Simulation summary

4H-silicon carbide, ε<sub>biax</sub> = -0.75% in the (0001) plane
functional: CHGNet 0.3.0 (machine-learned potential)
volume: 10.4 Å3/atom
lab value: unstrained SiC (24-layer polytype, R3m): volume = 10.37 Å³/atom (diffraction)

manganese telluride in P6<sub>3</sub>/mmc, ε<sub>biax</sub> = -1.5% in the (0001) plane
functional: DFT (PBEsol)
volume: 20.7 Å3/atom
lab value: unstrained MnTe (Fm-3m): volume = 26.73 Å³/atom (diffraction)

B1 cesium fluoride
functional: DFT (PBEsol)
volume: 26.5 Å3/atom
lab value: volume = 27.11 Å³/atom (diffraction)

ordered Ga<sub>0.25</sub>Al<sub>0.75</sub>P in Cm
functional: DFT (PBEsol)
volume: 20.4 Å3/atom

Ba<sub>2</sub>La<sub>2</sub>CuO<sub>6</sub> in I4/mmm
functional: DFT (PBEsol)
volume: 16.7 Å3/atom

BiAlTa<sub>2</sub>Se<sub>8</sub> in P2
functional: PBE+D3(BJ)
volume: 23.8 Å3/atom

D022 Mn3Ga in I4/mmm
functional: DFT (PBEsol)
volume: 12.1 Å3/atom

yttrium oxide in P-4m2
functional: PET-OMat-S (machine-learned potential)
volume: 15.9 Å3/atom
lab value: Y2O3 (Ia-3): volume = 14.87 Å³/atom (diffraction)

WMoS<sub>2</sub>Te<sub>2</sub> in P-6m2, -0.5% [0001] uniaxial strain
functional: PET-OMAD-S+D3(BJ) (machine-learned potential)
volume: 19.3 Å3/atom

CoNi<sub>3</sub>B<sub>2</sub> in Fmm2, ε<sub>biax</sub> = -0.75% in the (001) plane
functional: SevenNet-l3i5 (machine-learned potential)
volume: 8.6 Å3/atom

NbTiGa<sub>6</sub> in C2/m
functional: DFT (PBE)
volume: 16.1 Å3/atom

Cu2Se in Pn-3m, at 4.5 GPa
functional: PBEsol+D3
volume: 21.2 Å3/atom
lab value: Cu2Se (F-43m) at ambient pressure: volume = 16.60 Å³/atom (diffraction)

TiNbO<sub>4</sub> in I-4m2, ε<sub>biax</sub> = +2.4% in the (001) plane
functional: DFT (PBEsol)
volume: 12.2 Å3/atom

LaBiAl2O6 in P42/mcm
functional: DFT-LDA
volume: 10.5 Å3/atom

MnP-type NiSi in Pnma, -0.5% biaxial strain in the (001) plane
functional: GFN1-xTB (tight binding)
remark: doubtful: it relaxed to a cell whose proportions differ from the given one's by over 8%
volume: 13.9 Å3/atom
lab value: unstrained NiSi (Pnma): volume = 12.10 Å³/atom (diffraction)

ordered AlP<sub>0.5</sub>Sb<sub>0.5</sub> in R3m, at p = 0.5 GPa
functional: RPBE
volume: 25.6 Å3/atom

NbSiC2 in P-4m2
functional: SevenNet-l3i5 (machine-learned potential)
volume: 12.4 Å3/atom

Zr<sub>5</sub>CuSn<sub>3</sub> in P6<sub>3</sub>/mcm, +3% [0001] uniaxial strain
functional: r2SCAN meta-GGA
volume: 21.5 Å3/atom

MgAs<sub>2</sub>O<sub>6</sub> in P4<sub>2</sub>/mnm
functional: DFT (PBEsol)
volume: 9.5 Å3/atom

Ti<sub>3</sub>SiO<sub>8</sub> in C2/m
functional: PET-OMat-S+D3(BJ) (machine-learned potential)
volume: 9.8 Å3/atom

CaF2-type cobalt disilicide
functional: PET-OMAD-S (machine-learned potential)
volume: 12.5 Å3/atom
lab value: volume = 12.87 Å³/atom (diffraction)

FeSbSe<sub>4</sub> in P-6m2
functional: rev-vdW-DF2
volume: 22.3 Å3/atom

aluminum nitride in P6<sub>3</sub>/mmc
functional: BLYP
volume: 9.0 Å3/atom
lab value: AlN (P63mc): volume = 10.43 Å³/atom (diffraction)

cobalt monosilicide in F-43m
functional: DFT (PBE)
volume: 16.4 Å3/atom